Computed values

[PBEsol] CoNi2Ga6 (P-3m1, no. 164): bulk modulus B_0 = 124 GPa
[PET-OMat-S (machine-learned potential)] La3In2Ga2 (C2/m, no. 12): bulk modulus B_0 = 48 GPa
[PBEsol] BaNiSi (Cmce, no. 64): bulk modulus B_0 = 61 GPa
[EAM (force field)] Fe4Pt3Ni (C2/m, no. 12): bulk modulus B_0 = 185 GPa
[PET-OMat-S (machine-learned potential)] scheelite-type lead molybdate: bulk modulus B_0 = 66 GPa [expt.: bulk modulus 67 GPa (scheelite, high-pressure powder x-ray diffraction)]
[PBEsol] MgTi2Mo (P4/mmm, no. 123): bulk modulus B_0 = 98 GPa
[PBEsol] Sc6GeS5 (C2/m, no. 12): bulk modulus B_0 = 103 GPa
[PBEsol] LaSc3O6 (R3, no. 146): bulk modulus B_0 = 159 GPa
[PBEsol] KNaMnH6 (F-43m): bulk modulus B_0 = 18 GPa
[PET-OMAD-S (machine-learned potential)] Pb2Sn2S3Te (P-1, no. 2): bulk modulus B_0 = 51 GPa
[SevenNet-0 (machine-learned potential)] Ni5Cu6 (C2/m, no. 12): bulk modulus B_0 = 172 GPa
[PET-OMAD-S (machine-learned potential)] MoPt5Cu4 (P4/mmm): bulk modulus B_0 = 211 GPa
[PBEsol] Sc4Co2Cu (R-3m, no. 166): bulk modulus B_0 = 99 GPa
[PET-OMat-S (machine-learned potential)] Ca5LaN4 (C2/m, no. 12): bulk modulus B_0 = 42 GPa
[PET-OMAD-S (machine-learned potential)] Mo7W2Ir3Pt3Al9 (P1, no. 1): bulk modulus B_0 = 213 GPa
[MACE-MPA-0 (machine-learned potential)] Ga2Al3BSb2As4 (Cm, no. 8): bulk modulus B_0 = 65 GPa
[MACE-MPA-0 (machine-learned potential)] Sr2SbNO3 (Cmcm, no. 63): bulk modulus B_0 = 102 GPa
[PET-OMat-S (machine-learned potential)] LaPdAuSn2 (P21/m): bulk modulus B_0 = 82 GPa
[HSE06] Sc2IrNi3 (R-3m, no. 166): bulk modulus B_0 = 172 GPa
[r2SCAN] RbNa2As (Pmmn): bulk modulus B_0 = 16 GPa
[PBEsol] Rh8Pd (I4/mmm, no. 139): bulk modulus B_0 = 284 GPa
[PET-OMat-S (machine-learned potential)] RbSc5Te4Se4 (Cm, no. 8): bulk modulus B_0 = 33 GPa
[EAM (force field)] CoPt2Ni3 (P-3m1): bulk modulus B_0 = 188 GPa
[PBEsol] BeNaAgSiSe4 (I-4, no. 82): bulk modulus B_0 = 49 GPa
[SevenNet-l3i5 (machine-learned potential)] Yb2PdIr3 (R-3m): bulk modulus B_0 = 165 GPa
[r2SCAN] Zr6CN3 (C2, no. 5): bulk modulus B_0 = 183 GPa
[PET-OMAD-S (machine-learned potential)] Hg4ZnSe4Te (Imm2, no. 44): bulk modulus B_0 = 50 GPa
[MACE-MPA-0 (machine-learned potential)] MoNi5 (F-43m, no. 216): bulk modulus B_0 = 244 GPa
[MACE-MPA-0 (machine-learned potential)] Ti3Fe2Pd (P4/mmm, no. 123): bulk modulus B_0 = 146 GPa
[PBEsol] RbBeF3 (P212121, no. 19): bulk modulus B_0 = 20 GPa
[PET-MAD-S 1.6 (machine-learned potential)] LaAg2Al2 (P4/nmm): bulk modulus B_0 = 76 GPa
[PBEsol] RhNiCu4 (P4/mmm, no. 123): bulk modulus B_0 = 193 GPa